First-principles data

PBE+D3 run on 1T-SnSe2 in P-3m1 finished: calculated energy band gap = 0.5 eV; vs measured: band gap 1.05 eV (approximate value)
GW (G0W0@PBE) run on ScInN₂ in P3m1, #156 finished: calculated energy band gap = 2.0 eV
SevenNet-l3i5 (machine-learned potential) run on GeSb₂S₄ in I-4m2, #119, pressure: 2 GPa finished: average volume per atom = 23 A^3/atom
PET-MAD-S 1.6+D3(BJ) (machine-learned potential) run on hexagonal cadmium selenide finished: average volume per atom = 28 A^3/atom; vs measured: volume 28.05 Å³/atom (diffraction)
DFT-PBEsol run on SrAu₂O₄ in I4₁/a, #88 (remark: doubtful: it includes the strain energy of another functional's geometry) finished: formation energy per atom = -1.2 eV per atom
DFT (r2SCAN) run on Si₅Ge₄Sn in R3m, #160, pressure: 2 GPa finished: average volume per atom = 22 A^3/atom
PET-OMat-S+D3(BJ) (machine-learned potential) run on rutile germanium dioxide, (001) biaxial strain, ε = -0.8% finished: average volume per atom = 9 A^3/atom; vs measured: unstrained GeO2 (P42/mnm): volume 9.23 Å³/atom (diffraction)
DFT (LDA) run on AlCNi₃ in Pm-3m, #221, (001) biaxial strain, ε = -2.25% finished: density of states within about 0.2 eV of the Fermi energy = 0.380 states/eV per atom, E_strain = 17.62 meV atom⁻¹, average of the two in-plane principal stresses (tension taken as positive) = -13.04 GPa
PET-OMat-S (machine-learned potential) run on In2CeAs2 in P-3m1 finished: formation energy per atom = -0.4 eV per atom
DFT-PBEsol run on Hg₃Sb in Pmmm, #47, pressure: 8 GPa finished: calculated density = 13.79 g/cm3, change in cell volume = -10.84 %
PET-OMat-S (machine-learned potential) run on AgAu₂N in P4/mmm, #123 finished: average volume per atom = 20 A^3/atom
GFN1-xTB (tight binding) run on SiGe₂C in P-4m2, #115, uniaxial [100] strain of +1% finished: softest optical mode frequency at q = 0 (negative if unstable) = 84.56 cm^-1
DFT (r2SCAN) run on Ti2V2Si3Pd in Pmmm finished: average volume per atom = 14 A^3/atom
hybrid DFT (HSE06) run on Al3GaN4 in Pm finished: calculated energy band gap = 4.7 eV; vs measured: Al0.75Ga0.25N (alloy, wurtzite, P63mc): band gap 5.25 eV (film, 300 K, deep-UV photoluminescence)
DFT-PBE run on NiIn₂ in I4/mcm, #140 finished: formation energy per atom = -0.1 eV per atom
MACE-MPA-0 (machine-learned potential) run on IrCo₃ in P-6m2, #187 finished: average volume per atom = 12 A^3/atom
DFT-PBEsol run on YInGa2Al2Sb6 in Cm finished: formation energy per atom = -0.1 eV per atom
PBE+rVV10L run on LiMgSn in P6₃/mmc, #194 (remark: doubtful: it includes the strain energy of another functional's geometry) finished: formation energy per atom = -0.2 eV per atom
DFT-PBE run on WCrB₈ in C2/m, #12 finished: average volume per atom = 8 A^3/atom
PBE+D4 run on Ga₂PAs in Cm, #8 finished: calculated smallest valence-to-conduction band gap at the same k-point = 1.094 eV; vs measured: GaP0.5As0.5 (alloy, F-43m): smallest direct gap 2.04 eV (polycrystal, 1e+17 carriers per cm³, 300 K, electroreflectance)
DFT (LDA) run on RuAg in P-6m2, #187, constrained to the CoAg lattice finished: calculated energy band gap = 0.0 eV
PBE0 run on Sn₂Ge₂SSe₃ in Pm, #6, (001) biaxial strain, ε = +2.4% (remark: doubtful: the k-points may have missed a band edge, or a crossing of bands) finished: calculated energy band gap = 1.9 eV
DFT-PBEsol run on fluorite-type nickel disilicide, (110) biaxial strain, ε = +1% finished: density of states within about 0.2 eV of the Fermi energy = 0.301 states/eV per atom, mean carrier speed at the Fermi energy = 6.597 10⁵ m/s, E_strain = 1.889 meV atom⁻¹, average of the two in-plane principal stresses (tension taken as positive) = 2.365 GPa
SevenNet-0+D3(BJ) (machine-learned potential) run on CdCl₂ (cadmium chloride), freestanding sheet, uniaxial strain of +1% in the sheet plane, transverse to the shortest primitive vector (remark: without LO-TO splitting) finished: highest phonon wavenumber at q = 0 (without LO–TO splitting) = 201 cm^-1